Computed values

YMnWO6 (space group Pna2_1)
functional: r2SCAN meta-GGA
bulk modulus: 167 GPa

Na8Sn4O11 (space group P1)
functional: r2SCAN meta-GGA
volume: 12.6 Å³ per atom

perovskite SrVO3
functional: r2SCAN meta-GGA
volume: 11.3 Å³ per atom
measured: volume = 11.35 Å³/atom (diffraction)

BeGeAs2 (space group P4_12_12), H interstitial defect (H_i)
functional: the study of a defect (r²SCAN, against HSE06's band edges)
defect's formation energy in mid-gap, under the growth that favours it: 1.73 eV

LiMgMnIn13GaAs16 (space group C2)
functional: r²SCAN+rVV10
formation energy: -0.38 eV per atom

Bi2SeS3 (space group Cmc21), (130) surface
functional: r²SCAN+rVV10
surface energy: 0.49 J/m²

PdHf11O24 (space group P1)
functional: HSE06 hybrid DFT
computed band gap: 3.27 eV

La6Pd16Al7 (space group Fm-3m)
functional: r2SCAN meta-GGA
volume: 18.6 Å³ per atom

TmCuO2 (space group P6_3/mmc)
functional: r2SCAN meta-GGA
hole self-trapping energy: 0.08 eV
depth of the self-trapped hole's level: 0.76 eV

Pr4MgNi(311) surface (space group F-43m), spin-unpolarized
functional: r2SCAN meta-GGA
surface energy: 0.96 J/m²

V16Mo16O87Te (space group Cm)
functional: r²SCAN+rVV10
remark: the magnetic order is undecided
magnetic moment: 0.00 μB per atom

K3Sc4Te8(0001) surface (space group P6_3/mmc), alternative termination
functional: r²SCAN+rVV10
surface energy: 0.72 J/m²

CsBaSr2Mg7Al9N16(010) surface (space group P1)
functional: r2SCAN meta-GGA
surface energy: 1.44 J/m²

PbZn8Ge3O16 (space group P2), Li on Zn's site
functional: the study of a defect (r²SCAN, against HSE06's band edges)
dopant's formation energy in mid-gap: 0.53 eV

Bi3GaMo2O12 (space group P-4)
functional: r2SCAN meta-GGA
shear modulus: 33 GPa
Young's modulus: 84 GPa

Y2AlC (space group P6_3/mmc)
functional: r2SCAN meta-GGA
shear modulus: 37 GPa
Young's modulus: 95 GPa